According to DFT-r2SCAN, the TiNaSi2O6 (100) surface (C2/c) (remark: perhaps lowered by a distortion) has an E_surf of 1.1 J/m².

At the DD-r2SCANH with spin-orbit coupling level, Ba2HfTiO6 (Fm-3m) shows a bandgap difference (lowest direct − fundamental, DD-r2SCANH) of 0.00 eV.

At the DFT-r2SCAN level, the (010) surface of fergusonite YNbO4 (C2/c) shows an E_surf of 0.8 J/m².

At the DFT-HSE06 level, ZrNa2Ge2O7 (P-1) shows a calculated bandgap energy of 5.7 eV.

At the DFT-r2SCAN level, Sr4NiGe3Te4O24 (P312) shows an atomic volume of 13 Å³ per atom.

According to DFT-r2SCAN, Hf2SiAs3 (P-4m2) has a magnetic moment of 0.0 μB/atom.

At the DFT-r2SCAN level, SnPdLu (F-43m) shows a G-modulus of 33 GPa and a tensile modulus of 89 GPa.

At the DFT-r2SCAN level, the (102) surface of Ti2GaGe3 (Pmma) shows an E_surf of 1.4 J/m².

According to DFT-PBEsol, Ir2Zn2B (P4/mbm) has a bulk elastic modulus of 220 GPa.

At the r2SCAN+rVV10 level, SrBe4SnO7 (F-43m) shows a magnetic moment of 0.0 μB/atom.

According to r2SCAN+U, MnTiV4O14 (R-3) has a maximum on-site magnetic moment of 2.52 Bohr magnetons, a magnetization of 0.00 T and an energy advantage of parallel spin alignment over the best alternative arrangement of -3.9 meV per magnetic atom.

According to DFT-r2SCAN, CuTi40C15N20 (P-1) (NM calculation) has a ΔEf of -1.4 eV per atom.

At the DFT-r2SCAN level, the Ru4WSc2Lu (221) surface (P4/mmm) shows an E_surf of 2.4 J/m².

At the DFT-r2SCAN level, Hf15CaO31 (P1) shows a bulk elastic modulus of 187 GPa.

According to r2SCAN+rVV10, In2S3 (Ia-3) has an atomic volume of 23 Å³ per atom. Experimentally, In2S3 (R-3c) has a volume of 21.83 Å³/atom (diffraction).

According to DFT-r2SCAN, the Ta2HfC2 (001) surface (Immm) has an electron work function of 2.8 eV.

At the DFT-r2SCAN level, Y7MoSi8O28 (P1) shows an atomic volume of 13 Å³ per atom.

According to the study of adsorption in the RPA (on RPBE's orbitals and structures), the Pd6HfTh (0001) surface (P6_3/mmc) (sites: 2) has a RPA energy of atop CO relative to its most stable non-atop site of 0.08 eV.

At the DFT-r2SCAN level, the Sn8BePd39Sc7Si (010) surface (Imm2) shows an electron work function of 4.7 eV.

According to DFT-r2SCAN, the Sn5Al12CdO24 (001) surface (Pm) has an E_surf of 1.1 J/m².

According to r2SCANh, TaInMn2O6 (R3) has an atomic volume of 12 Å³ per atom.

At the DFT-r2SCAN level, Mn2GeO6 (P-31m) shows a mass density of 5.71 g cm⁻³, a formation energy ΔEcp relative to the most competing phases of 75 meV atom⁻¹ and an E_coh per atom of 4.91 eV per atom.

According to DFT-HSE06, Ag7S4 (P21) has a calculated bandgap energy of 0.0 eV.

According to r2SCAN-L, Al2Rh3Ti (Cmmm) has an atomic volume of 14 Å³ per atom.